Computed values

| Formula | Symmetry | expt. | Theory | Atomic volume [Å^3/atom] |
|---|---|---|---|---|
| SrRhCoAs2 | No. 119 | - | PET-OMat-S (machine-learned potential) | 19 |
| Cd2CuInSe4 | No. 8 | - | DFT-PBEsol | 26 |
| Ga7PSb6 | No. 119 | - | hybrid DFT (HSE06) | 28 |
| SrInAlTe2Se2 | Pnc2 | - | PET-MAD-S 1.6 (machine-learned potential) | 32 |
| SnTe2 | No. 139 | - | rev-vdW-DF2 | 33 |
| zinc-blende BeSe | F-43m | - | DFT (r2SCAN) | 17 |
| P4Te3 | No. 166 | - | DFT-PBEsol | 22 |
| NaZnSb | No. 186 | NaZnSb (P4/nmm): volume = 24.61 Å³/atom (diffraction) | DFT-PBEsol | 22 |